Computed values

- TiMoS4 (space group R3m), -0.8% uniaxial strain along [1-100]: GFN1-xTB (tight binding) (remark: doubtful: it relaxed to a cell whose proportions differ from the given one's by over 8%) calculated VBM–CBM gap 0.1 eV
- V3Ag2 (space group Fmmm): HSE06 hybrid DFT calculated VBM–CBM gap 0.0 eV
- titanium dichloride (TiCl2) (space group R3m): HSE06+D3 calculated VBM–CBM gap 1.3 eV
- Na3AlP2 (space group Ibam): r2SCAN meta-GGA calculated VBM–CBM gap 1.9 eV
- ScZr3 (space group P4/mmm), lattice fixed to that of YZr3: r2SCAN meta-GGA calculated VBM–CBM gap 0.0 eV
- orthorhombic barium indate: HSEsol+SOC calculated VBM–CBM gap 2.2 eV; vs measured: optical gap 2.94 eV (at an unstated temperature, by diffuse reflectance spectroscopy, on a polycrystal)
- LaNi2In (space group R-3m): r2SCAN+SOC calculated VBM–CBM gap 0.0 eV
- wurtzite BAs (space group P63mc), -4.5% uniaxial strain along [0001], other dimensions held: CAM-B3LYP calculated VBM–CBM gap 4.4 eV; vs measured: unstrained BAs (cubic (zinc blende), F-43m): band gap 1.82 eV (single crystal, 300 K, UV-visible absorption)